Simulation summary

| crystal | symmetry | functional | bulk elastic modulus [GPa] | expt. |
|---|---|---|---|---|
| titanium silicon carbide MAX phase | - | r2SCAN+D4 | 197 | bulk modulus 190 GPa |
| wurtzite zinc sulfide | P6_3mc | r2SCAN+D3 | 81 | bulk modulus 76 GPa (single crystal) |
| cubic barium stannate | Pm-3m | SCAN | 156 | bulk modulus 178 GPa (cubic perovskite, powder, high-pressure x-ray diffraction) |
| Au (gold) | Fm-3m | rev-vdW-DF2 | 153 | bulk modulus 165 GPa |
| α-silver gallium oxide | R-3m | revTPSS | 152 | bulk modulus 169 GPa (3-layer polytype, powder, synchrotron XRD to 9.7 GPa) |
| Lu (lutetium) | P6_3/mmc | RPBE | 43 | bulk modulus 47.6 GPa (hcp, 300 K) |
| CuSe3Br | Pmna | vdW-DF3-opt2 | 24 | - |
| rocksalt potassium bromide | Fm-3m | B3LYP | 13 | bulk modulus 14.8 GPa |